Task: estimate the DFT-PBEsol result for 2H-copper indium oxide (-0.8% biaxial strain parallel to (11-20)).
Answer: average volume per atom 13.6 A^3/atom
Experimentally, unstrained CuInO2 (R-3m) has a volume of 13.60 Å³/atom (diffraction).

Q: What does HSE06@PBE give for a sheet of Sb2S3 (+4.8% uniaxial strain along a shortest lattice vector)?
A: The calculated minimum direct band gap is 1.298 eV.

Task: estimate the LDA (VWN) result for FeNiGe (P63/mmc) (+1.6% biaxial strain in the (11-20) plane).
Answer: calculated Eg 0.00 eV

Task: estimate the revPBE result for MnAu2 (I4/mmm).
Answer: frequency of the lowest Γ-point optical mode (negative values denote imaginary frequencies) 100.8 cm⁻¹

Q: What does DFT-PBEsol give for SiGe (P3m1)?
A: The average volume per atom is 21.3 A^3/atom.

Q: What does DFT-PBEsol give for ferroelectric LiTaO3 (R3c) (+2.25% biaxial strain in the (0001) plane, other dimensions held) (remark: without LO-TO splitting)?
A: The maximum zone-center phonon frequency (no LO-TO splitting) is 892 cm⁻¹.

Q: What does PBE+D3(BJ) give for P (elemental phosphorus) (Cmce) (remark: without LO-TO splitting)?
A: The maximum zone-center phonon frequency (no LO-TO splitting) is 462 cm⁻¹.
Measurements on it find a highest zone-centre phonon of 467 cm⁻¹ (orthorhombic A17 black phosphorus, Raman).

Q: What does SevenNet-0+D3(BJ) (machine-learned potential) give for rutile hafnium dioxide (+3% strain applied along the [110] axis)?
A: The strain-induced change in total energy is 11.96 meV per atom and the axial stress under uniaxial loading (tensile positive) is 9.960 GPa.

Task: estimate the DFT-PBEsol result for RuCoSi4 (R-3m).
Answer: cell parameter a 3.741 angstrom, unit-cell edge length c 20.21 angstrom, density ρ 5.537 g/cm^3, average nearest-neighbour interatomic distance 2.302 angstrom, shortest Ru–X distance (X in the first shell) 2.433 angstrom and first-shell Ru bond distance (max.) 2.535 angstrom

Task: estimate the DFT-PBEsol result for 6H-carborundum (P63mc) (input structure: variant 2 in space group P63mc).
Answer: calculated Eg 1.91 eV
Measurements on it find a band gap of 3.0 eV (6H, UV-Vis-NIR transmission).

Task: estimate the HSE06@PBE result for Sr2PtSeO6 (I4/m).
Answer: calculated minimum direct band gap 1.320 eV

Q: What does DFT-PBE give for Ga2O3 (Ia-3)?
A: The average volume per atom is 10.4 A^3/atom.
In the lab, Ga2O3 (C2/m) shows a volume of 10.44 Å³/atom (273 K, diffraction).